DFT results

Within r2SCAN, Cu$_{2}$ScGaO$_{4}$ (space group P$\bar{3}$m1, trigonal) is found to have a polycrystalline shear modulus in the Voigt-Reuss-Hill approximation of 53.30 GPa, a Young's modulus (Voigt–Reuss–Hill average) of 143.7 GPa, an elastic constant C$_{11}$ of 225.4 GPa, an elastic constant C$_{12}$ of 83.47 GPa and an elastic constant C$_{13}$ of 107.4 GPa.
Within WC, Sn6S3Se2Te (space group P2/m) is found to have a calculated bandgap of 0.00 eV.
CsCl-type CsI was studied in PBE, where its hole effective mass (harmonic mean over directions) equals 1.026 m₀.
Within PBE, ZrVMn (space group Imma, orthorhombic) (+1.5% axial strain along [010] at fixed cross-section) is found to have a density of electronic states g(E) within roughly 0.2 eV on either side of the Fermi level of 0.853 states/eV per atom, a ΔE vs. the undeformed cell of 2.356 meV/atom and a stress along the uniaxial loading direction (positive for tension) of 3.491 GPa.
Within PBE, V3Mn (space group Cmmm) is found to have a formation energy from the elements of -0.11 eV per atom.
Within vdW-DF-C09, ordered Hf$_{0.5}$Zr$_{0.5}$N (space group P$\bar{6}$m2, hexagonal) is found to have a volume of 11.7 A^3/atom.
Ni$_{2}$Si (space group I4/mmm, tetragonal) was studied in PBE, where its volume equals 12.5 A^3/atom. Measurements on Ni2Si (P63/mmc) find a volume of 10.22 Å³/atom (diffraction).
Within PBEsol, SnWO$_{5}$ (space group Pmn2$_{1}$, orthorhombic) (biaxial ε$_{∥}$ = -3%, (010) plane) is found to have a volume of 13.4 A^3/atom.
ordered LiTa$_{0.5}$Nb$_{0.5}$S$_{3}$ (space group P4/m, tetragonal) was studied in SevenNet-l3i5 (machine-learned potential), where its bulk modulus B$_{0}$ equals 73 GPa.
VPtS$_{4}$ (space group C2/m, monoclinic) was studied in optB88-vdW, where its net spin moment equals 0.18 μ_B/atom.
Within PBE+U, CuNiAs$_{2}$O$_{7}$ (space group P2$_{1}$, monoclinic) is found to have a net spin moment of 0.09 μ_B/atom.
Within LDA, YScAl$_{2}$O$_{6}$ (space group P$\bar{3}$m1, trigonal) is found to have a volume of 10.7 A^3/atom.
Within PBEsol, KLaTiBiO$_{6}$ (space group F$\bar{4}$3m, cubic) is found to have a mass density of 6.427 g/cm3, an avg. NN distance r$_{NN}$ of 2.148 Å, a lattice parameter a of 8.186 Å and a mean distance d$_{avg}$ of the 6 nearest atoms from the Ti site of 1.932 Å.
Within AM05, body-centered cubic Ti (remark: doubtful: the cell is unstable against strain in DFT) is found to have an elastic constant C$_{11}$ of 107.3 GPa, an elastic constant C$_{12}$ of 120.1 GPa and an elastic constant C$_{44}$ of 44.13 GPa.
Within r2SCAN, LaTaO$_{4}$ (space group Cmc2$_{1}$, orthorhombic) ([100]–[010] shear strain: +1.5%) is found to have an avg. NN distance r$_{NN}$ of 2.023 Å, a minimum distance from La to its nearest neighbors of 2.382 Å and a longest La–neighbour distance in the first coordination sphere of 2.970 Å.
Within PBE, cubic BaTiO3 (space group Pm-3m) (+1.12% shear strain between [001] and [110]) is found to have an avg. NN distance r$_{NN}$ of 2.172 Å, a minimum distance from Ti to its nearest neighbors of 2.008 Å and a longest Ti–neighbour distance in the first coordination sphere of 2.008 Å.
Within PBEsol, ordered Mg$_{0.4}$Zn$_{0.6}$O (space group R3m, rhombohedral) (P = 4.5 GPa) is found to have an effective mass of electrons of 0.23 m₀.
Ga$_{4}$Al$_{2}$P$_{5}$As (space group Pmm2, orthorhombic) (uniaxial strain ∥ [010]: -1%) was studied in GFN1-xTB (tight binding), where its ΔE vs. the undeformed cell equals 0.682 meV/atom and its stress along the uniaxial loading direction (positive for tension) equals -0.995 GPa.
Within PBEsol, La$_{6}$ZnSnC$_{2}$ (space group P4/mmm, tetragonal) is found to have a formation energy from the elements of -0.27 eV per atom.
MnP-type PtSi was studied in r2SCAN, where its volume equals 15.1 A^3/atom. Measurements on it find a volume of 14.79 Å³/atom (diffraction).
Within r2SCAN, Ga$_{2}$InAsSb$_{2}$ (space group I$\bar{4}$m2, tetragonal) (remark: doubtful: the k-mesh, or the interpolation on it, may be too coarse) is found to have a density of electronic states g(E) within roughly 0.2 eV on either side of the Fermi level of 0.358 states/eV per atom.
Within MACE-MPA-0+D3(BJ) (machine-learned potential), BaCaTi2O6 (space group I4mm) (remark: doubtful: it relaxed to a cell whose proportions differ from the given one's by over 8%) is found to have a formation energy from the elements of -3.31 eV per atom.
Within SevenNet-l3i5+D3(BJ) (machine-learned potential), SnSi$_{2}$O$_{6}$ (space group C2, monoclinic) is found to have a volume of 13.9 A^3/atom.
Within PBEsol, CaAg$_{2}$GeO$_{4}$ (space group I$\bar{4}$2m, tetragonal) (+2.4% axial strain along [100] at fixed cross-section) is found to have an effective mass of electrons of 0.22 m₀.